DFT results

GGA-PBEsol run on La₂Pd₂ZnSn in Pc, +2.4% biaxial strain in the (100) plane finished: theoretical band gap = 0.00 eV
PBE+D3(BJ) run on SnPt₂S₆ in P-31m, -1% biaxial strain in the (0001) plane (remark: doubtful) finished: mean electron mass = 0.75 m_e
GGA-PBEsol run on RuIr in R-3m finished: density of states within about 0.2 eV of the Fermi level = 0.891 states/eV per atom, mean Fermi velocity = 7.040 10⁵ m/s
r²SCAN run on Ti₂AlN MAX phase, -1% biaxial strain in the (0001) plane finished: density of states within about 0.2 eV of the Fermi level = 0.440 states/eV per atom
HSE06@PBE run on β-HGaO₂, +2% biaxial strain in the (001) plane finished: theoretical band gap = 4.69 eV; vs experimental value: HGaO2 (α, Pnma): optical gap = 5.27 eV (direct allowed transition, sol-gel dip-coated film on quartz, UV-VIS absorption)
GGA-PBEsol run on Ti₂CO in R-3m, +2% biaxial strain in the (11-20) plane, other dimensions held finished: theoretical band gap = 0.00 eV
LDA run on β-Pt₂Si finished: density of states within about 0.2 eV of the Fermi level = 0.199 states/eV per atom
B3LYP run on rock-salt RbBr in Fm-3m finished: theoretical smallest direct gap = 5.918 eV; vs experimental value: band gap = 7.2 eV (NaCl structure)
GGA-PBE run on Rb2Sn2O5 in P4/mmm finished: lowest optical phonon at the zone centre (negative if imaginary) = 82.19 cm⁻¹
PET-OMAD-S (machine-learned potential) run on TaNb3P4 in C2 finished: shear modulus (Hill average) = 96.44 GPa, Young's modulus (Hill average) = 246.1 GPa, Poisson's ratio (Hill average) = 0.276, longitudinal speed of sound in a polycrystal = 6.320 km/s, transverse speed of sound in a polycrystal = 3.517 km/s, elastic Debye temperature = 467.3 K
SevenNet-l3i5 (machine-learned potential) run on ordered Ba₀.₅Ca₀.₅Al₃.₅Ga₀.₅ in P2, +2% biaxial strain in the (010) plane finished: volume = 22.9 Å³/atom
PBE+U run on Sr₃NiVO₇ in I4mm finished: net moment = 0.08 μB/atom
PET-OMat-S (machine-learned potential) run on ScGa₂Al₃N₆ in Cm (remark: without LO-TO splitting) finished: top optical phonon = 760 cm-1
GGA-PBEsol run on AlSb finished: volume = 29.2 Å³/atom; vs experimental value: volume = 28.86 Å³/atom (diffraction)
GGA-PBEsol run on ZrVCSi in R3m finished: volume = 13.5 Å³/atom
r²SCAN run on Ta₃FeS₆ in P6₃22, spins ferromagnetic finished: theoretical band gap = 0.00 eV; vs experimental value: Ta3FeS6 (P6322): band gap = 0 eV (metallic, no gap)
MACE-MPA-0 (machine-learned potential) run on SrPbTi2O6 in I-42m (remark: without LO-TO splitting) finished: top optical phonon = 773 cm-1
EAM (force field) run on ordered W₀.₅Mo₀.₅ in Cmme, +0.75% biaxial strain in the (001) plane finished: energy relative to the unstrained cell = 2.750 meV/atom, mean in-plane stress, positive in tension = 3.670 GPa
LAK run on stannite Cu₂ZnGeSe₄ in I-42m finished: theoretical band gap = 0.37 eV; vs experimental value: Cu2ZnGeSe4 (tetragonal): band gap = 1.63 eV
PBE+D4 run on BiSbTe₃ in R3m, +1.5% uniaxial strain along [1-100] finished: energy relative to the unstrained cell = 1.206 meV/atom, uniaxial stress, positive in tension = 0.779 GPa
LDA run on WC-type ZrTe, +1.5% biaxial strain in the (0001) plane, other dimensions held finished: mean Fermi velocity = 2.824 10⁵ m/s, energy relative to the unstrained cell = 6.828 meV/atom, mean in-plane stress, positive in tension = 3.035 GPa
LDA run on Al2PAs in F-43m finished: hole mass (harmonic mean over directions) = 0.274 m_e
SevenNet-0 (machine-learned potential) run on ordered MgGe₀.₅Si₀.₅O₃ in R3, -2% biaxial strain in the (0001) plane finished: energy relative to the unstrained cell = 11.30 meV/atom, mean in-plane stress, positive in tension = -9.691 GPa
revPBE run on Ni₂In₃ in P-3m1 finished: density of states within about 0.2 eV of the Fermi level = 0.366 states/eV per atom
LAK run on Sb₂B₃N₅ in R3m, -1% uniaxial strain along [0001] finished: density of states within about 0.2 eV of the Fermi level = 0.247 states/eV per atom
r²SCAN run on HfTaSe₄, sheet, +2% uniaxial strain in its plane, at right angles to a shortest lattice vector finished: density of states within about 0.2 eV of the Fermi level = 0.364 states/eV per atom
GGA-PBE run on Ca3Al2N4 in C2/c finished: lattice constant a = 10.61 Å, lattice constant b = 8.299 Å, lattice constant c = 5.543 Å, density = 3.134 g/cm³, mean distance to the nearest neighbour = 2.096 Å, β of the conventional cell = 92.14 °; vs experimental value: Ca3Al2N4 (monoclinic, first polymorph): density = 3.097 g/cm³ (single crystal, calculated from X-ray cell)
MACE-MPA-0+D3(BJ) (machine-learned potential) run on ordered Ba₀.₅Sr₀.₅ZrO₃ in P4/mmm, +1.6% uniaxial strain along [001] finished: energy relative to the unstrained cell = 3.192 meV/atom, uniaxial stress, positive in tension = 4.204 GPa
r2SCAN+D4 run on AlN, +1% biaxial strain in the (0001) plane finished: energy relative to the unstrained cell = 3.105 meV/atom, mean in-plane stress, positive in tension = 4.741 GPa
PBE+U run on Ba₅ScMn₂O₁₀ in I4/mmm finished: net moment = 0.39 μB/atom
LDA run on BaCl₂ in Pnma, -2.25% biaxial strain in the (100) plane finished: mean electron mass = 0.66 m_e
LAK run on Au₄InAg in R3 finished: density of states within about 0.2 eV of the Fermi level = 0.272 states/eV per atom